Calculated properties

Mn<sub>2</sub>CaPAs in P3m1 (at 4 GPa) was studied in PBEsol, where its D(E) averaged from about 0.2 eV below to about 0.2 eV above E<sub>F</sub> equals 0.536 states/eV per atom and its max. atomic spin moment m<sub>s</sub> equals 3.111 μB.
A two-dimensional structure of As<sub>2</sub>Te<sub>2</sub>Se was studied in HSE06, where its calculated E<sub>g</sub> (direct) equals 1.591 eV.
Within PET-OMat-S+D3(BJ) (machine-learned potential), In<sub>8</sub>Te<sub>3</sub>Se<sub>3</sub>S<sub>2</sub> in P3m1 (+1.2% uniaxial strain along [1-100]) is found to have an elastic strain energy of 0.655 meV/atom and a σ (uniaxial, tension positive) of 0.569 GPa.
tetragonal barium peroxide in I4/mmm was studied in PBEsol, where its atomic volume equals 16.5 Å³/atom. In the lab, it shows a volume of 16.33 Å³/atom (diffraction).
Within PBE+D3(BJ), Bi4SeS in P-3m1 is found to have an atomic volume of 29.3 Å³/atom.
Mo (molybdenum) in Fm-3m was studied in PBE+rVV10L, where its D(E) averaged from about 0.2 eV below to about 0.2 eV above E<sub>F</sub> equals 1.259 states/eV per atom and its average Fermi velocity equals 5.413 10⁵ m/s.
Within PBEsol, FeLa<sub>2</sub>LiO<sub>6</sub> in R-3 (-2.4% biaxial strain in the (0001) plane) is found to have a net spin moment of 0.30 μ_B/atom.
marcasite-type RuAs2 in Pnnm was studied in r2SCAN, where its atomic volume equals 16.9 Å³/atom. Experimentally, it has a volume of 16.61 Å³/atom (diffraction).
Within GFN1-xTB (tight binding), rock-salt TiN in Fm-3m (-1% uniaxial strain along [001]) (remark: without LO-TO splitting) is found to have a highest optical phonon frequency at Γ of 315 cm⁻¹.
monoclinic Cr<sub>3</sub>Te<sub>4</sub> (-3% biaxial strain in the (010) plane, other dimensions held) was studied in PBE, where its D(E) averaged from about 0.2 eV below to about 0.2 eV above E<sub>F</sub> equals 0.415 states/eV per atom, its spin polarisation of the electronic states near the Fermi level equals 49.21 %, its max. atomic spin moment m<sub>s</sub> equals 3.209 μB, its elastic strain energy equals 16.37 meV/atom and its direction-averaged in-plane stress σ<sub>ip</sub> (positive for tension) equals -3.677 GPa. Measurements on unstrained Cr3Te4 (monoclinic, C2/m) find an ordered moment of 2.68 μB (single crystal, for Cr, 3 K, field-dependent magnetization M(H)).
Within rev-vdW-DF2, Nb<sub>3</sub>Al<sub>3</sub>C<sub>4</sub> in P3m1 is found to have a calculated band gap of 0.00 eV.
Within PBEsol, Sn<sub>2</sub>Cu<sub>3</sub>Ni<sub>3</sub> in R3m is found to have a length of lattice vector a of 4.192 Å, a cell length c of 20.60 Å, a ρ<sub>calc</sub> of 9.595 g/cm³, a mean nearest-neighbor separation of 2.557 Å, a minimum first-shell distance around Ni of 2.550 Å and a longest Ni–X distance (X = first-shell neighbor) of 2.596 Å.
Within PBE, AuTe2Cl in Cmcm (remark: doubtful) is found to have a D(E) averaged from about 0.2 eV below to about 0.2 eV above E<sub>F</sub> of 0.104 states/eV per atom.
SiGe in Pmna was studied in MACE-MPA-0 (machine-learned potential), where its lowest optical-branch frequency at the BZ center (negative for an imaginary mode) equals 87.23 cm⁻¹.
CdPbSeTe in P3m1 was studied in PBE, where its atomic volume equals 37.6 Å³/atom.
Within PBE, NiCo<sub>4</sub>Zr<sub>5</sub> in P4/mmm is found to have a max. atomic spin moment m<sub>s</sub> of 1.060 μB.
Ti2SeS in Imm2 (-1.5% biaxial strain in the (100) plane) was studied in PBE, where its calculated band gap equals 0.00 eV.
Al<sub>2</sub>Au<sub>2</sub>ZrHf in P-62m was studied in PET-OMat-S (machine-learned potential), where its lowest optical-branch frequency at the BZ center (negative for an imaginary mode) equals 74.99 cm⁻¹.
θ-tantalum nitride was studied in PET-MAD-S 1.6 (machine-learned potential) (remark: without LO-TO splitting), where its highest optical phonon frequency at Γ equals 504 cm⁻¹.
Within PBE+D3(BJ), HfPtS4 in P2/m is found to have a harmonic mean of the directional hole effective masses of 0.574 m_e.
Within PW91, ScAuO<sub>2</sub> in R-3m is found to have a calculated band gap of 1.71 eV.
RePdAs in P31m (on the lattice of MnPdAs) was studied in RPBE, where its D(E) averaged from about 0.2 eV below to about 0.2 eV above E<sub>F</sub> equals 0.909 states/eV per atom.
SnBi in Fm-3m was studied in RPBE (remark: doubtful: the k-mesh, or the interpolation on it, may be too coarse), where its D(E) averaged from about 0.2 eV below to about 0.2 eV above E<sub>F</sub> equals 0.636 states/eV per atom and its average Fermi velocity equals 12.39 10⁵ m/s.
FeCo4Ni3 in P-4m2 was studied in PBE, where its D(E) averaged from about 0.2 eV below to about 0.2 eV above E<sub>F</sub> equals 0.813 states/eV per atom, its spin polarisation of the electronic states near the Fermi level equals -64.07 % and its max. atomic spin moment m<sub>s</sub> equals 2.675 μB.
Pt<sub>2</sub>TiHfS<sub>8</sub> in C2/m was studied in r2SCAN, where its calculated band gap equals 0.49 eV.
Zr<sub>2</sub>TiHfO<sub>8</sub> in P-1 (-3% biaxial strain in the (001) plane) was studied in HSE06, where its calculated E<sub>g</sub> (direct) equals 4.101 eV.
Within PBE, Cd6Te5Se in P31m (+1.6% biaxial strain in the (0001) plane) is found to have an atomic volume of 35.8 Å³/atom.
Pb<sub>3</sub>PtSe<sub>2</sub>Te<sub>2</sub> in Pm was studied in SevenNet-0 (machine-learned potential), where its ΔE<sub>f</sub> equals -0.39 eV/atom.
AlGa<sub>3</sub>B<sub>2</sub>N<sub>6</sub> in Cm was studied in MACE-MPA-0 (machine-learned potential), where its ΔE<sub>f</sub> equals -0.41 eV/atom.
Within PBE+rVV10L, CrZrHfN<sub>3</sub> in Imm2 (at 8 GPa) (remark: doubtful) is found to have a D(E) averaged from about 0.2 eV below to about 0.2 eV above E<sub>F</sub> of 0.414 states/eV per atom.
InGa<sub>2</sub>PBi<sub>2</sub> in I-4m2 (-1.5% biaxial strain in the (001) plane) was studied in rev-vdW-DF2 (remark: doubtful: the average over energy may be far from the value at the Fermi level itself, and can even change the other way), where its D(E) averaged from about 0.2 eV below to about 0.2 eV above E<sub>F</sub> equals 0.167 states/eV per atom.
W<sub>2</sub>ZnMgO<sub>8</sub> in P2 (+3% biaxial strain in the (001) plane, other dimensions held) was studied in r2SCAN, where its harmonic mean of the directional hole effective masses equals 2.634 m_e.